With hybrid DFT (HSE06), we obtain for WMoNi2Ge4Si4 in C222 a density of states within about 0.4 eV of the Fermi level of 0.401 states/eV per atom.
With r²SCAN+SOC, we obtain for Al2GaGe in R3m a density of states within about 0.2 eV of the Fermi level of 0.236 states/eV per atom and a mean Fermi velocity of 11.14 10⁵ m/s.
Calculations on Ti2CSi MAX phase (under biaxial strain of +0.5% in the (0001) plane) with DFT-LDA (remark: doubtful) yield a density of states within about 0.2 eV of the Fermi level of 0.390 states/eV per atom.
Calculations on ZnHg2PbTe4 in Pmm2 with GW (G0W0 from r²SCAN) yield a calculated smallest direct gap of 1.146 eV.
Calculations on CrC in Fm-3m with DFT (PBEsol) yield a net magnetic moment of 0.44 μB per atom.
Calculations on Zn4NiPtLa2 in Amm2 with DFT (PBEsol) yield a bulk modulus of 84 GPa.
Calculations on CoTaGe in F-43m with OFR2 yield a volume of 15.0 Å³ per atom.
With hybrid DFT (HSE06), we obtain for MgAu2ZnAl in P3m1 a lowest optical phonon at the zone centre (negative if imaginary) of 74.89 cm⁻¹.
Calculations on Mg2CaP2 in P-3m1 (-3.6% strain applied along the [0001] axis) with PET-OMat-S (machine-learned potential) yield a volume of 21.3 Å³ per atom.
With rVV10, we obtain for Sn3GeS2Se6 in P3m1 (+2.4% uniaxial strain along [1-100]) (remark: without LO-TO splitting) a highest zone-center phonon frequency of 286 cm⁻¹.
With BEEF-vdW, we obtain for Al5CuCo2 in Pm a volume of 13.4 Å³ per atom.
With DFT (r2SCAN), we obtain for In4GaAs4P in Imm2 a highest zone-centre vibration of the computed cell of 315.9 cm⁻¹ and an energy of mixing from Ga5As4P and In5As4P in the Imm2 structure of 16.41 meV/atom.
With hybrid DFT (HSE06), we obtain for WScO4 in Cmmm (in the DyWO4 lattice) (remark: doubtful: the cells may be in different spin or electronic states, so their differences needn't come from the stated change) a density of states within about 0.2 eV of the Fermi level of 0.467 states/eV per atom.
Calculations on AlGaSrS4 in P4/nbm with DFT (r2SCAN) yield a volume of 23.8 Å³ per atom.
Calculations on La2H2Te2SeS in Pm with hybrid DFT (HSE06) yield a hole mass (harmonic mean over directions) of 0.650 m_e, a shear modulus (Hill average) of 15.54 GPa, a Young's modulus (Hill average) of 39.30 GPa, a highest zone-centre vibration of the computed cell of 2372 cm⁻¹, a Poisson's ratio (Hill average) of 0.265 and a longitudinal speed of sound in a polycrystal of 3.139 km/s.
With PET-OMAD-S (machine-learned potential), we obtain for InAg3Mg4 in P4/mmm a shear modulus (Hill average) of 19.62 GPa, a Young's modulus (Hill average) of 53.13 GPa, an elastic constant C11 of 107.0 GPa, an elastic constant C12 of 18.39 GPa, an elastic constant C13 of 58.60 GPa and an elastic constant C33 of 62.27 GPa.
With DFT (PBEsol), we obtain for P-AlTi3C (under biaxial strain of -1.2% in the (001) plane) a volume of 13.9 Å³ per atom.
With DFT (PBEsol), we obtain for Ga2AsTe in R-3m a density of states within about 0.2 eV of the Fermi level of 0.332 states/eV per atom, a mean Fermi velocity of 9.373 10⁵ m/s, a shear modulus (Hill average) of 36.39 GPa, a Young's modulus (Hill average) of 93.03 GPa, an elastic constant C11 of 118.2 GPa and an elastic constant C12 of 41.64 GPa.
Calculations on KLaTe2 in R-3m with optB88-vdW yield a calculated smallest direct gap of 1.977 eV.
Calculations on Ti3HfSi2C6 in P3m1 with PET-OMat-S (machine-learned potential) yield a lowest optical phonon at the zone centre (negative if imaginary) of 44.72 cm⁻¹.
With AM05, we obtain for NaLiO in P4/nmm a calculated band gap of 2.26 eV.
Calculations on Ta2WMoC4 in Amm2 with DFT (PBEsol) yield a density of states within about 0.2 eV of the Fermi level of 0.619 states/eV per atom, a shear modulus (Hill average) of 200.1 GPa, a Young's modulus (Hill average) of 502.8 GPa, a Poisson's ratio (Hill average) of 0.257, a longitudinal speed of sound in a polycrystal of 6.774 km/s and a transverse speed of sound in a polycrystal of 3.876 km/s.
With hybrid DFT (HSE06), we obtain for Zr3Pd4Bi2As2 in I-42m a mean electron effective mass of 0.24 electron masses.
Calculations on K4Na2PBi in P-6m2 with HISS yield a calculated smallest direct gap of 0.679 eV, a hole mass (harmonic mean over directions) of 0.432 m_e, a shear modulus (Hill average) of 9.93 GPa, a Young's modulus (Hill average) of 24.74 GPa, an elastic constant C11 of 32.03 GPa and an elastic constant C12 of 12.18 GPa.
Calculations on GaInAg2Se4 in I-4 with PET-MAD-S 1.6 (machine-learned potential) yield a lowest optical phonon at the zone centre (negative if imaginary) of 23.96 cm⁻¹.
Calculations on Au2InO4 in I41/a with DFT (PBEsol) yield a volume of 12.3 Å³ per atom.
With TPSS, we obtain for Sb2Te3 in Fdd2 a volume of 34.5 Å³ per atom. Experiment gives Sb2Te3 (R-3m) a volume of 31.97 Å³/atom (302 K, diffraction).
Calculations on ScSi2 in Cmcm with DFT (r2SCAN) yield a formation energy of -0.52 eV per atom.
With DFT-LDA, we obtain for ScRh3C in Pm-3m a volume of 13.0 Å³ per atom.
With SevenNet-l3i5 (machine-learned potential), we obtain for PtCoF6 in R-3 a volume of 13.3 Å³ per atom. As measured, it has a volume of 12.46 Å³/atom (diffraction).
Calculations on ZnCd2MgSO3 in Pm with DFT (PBEsol) yield a calculated band gap of 0.42 eV.
With DFT (r2SCAN), we obtain for V4GeSn3 in P-43m (remark: not the ground state) a density of states within about 0.2 eV of the Fermi level of 1.956 states/eV per atom, a spin polarisation near the Fermi level of 24.24 % and a largest spin moment on one atom of 2.450 μB.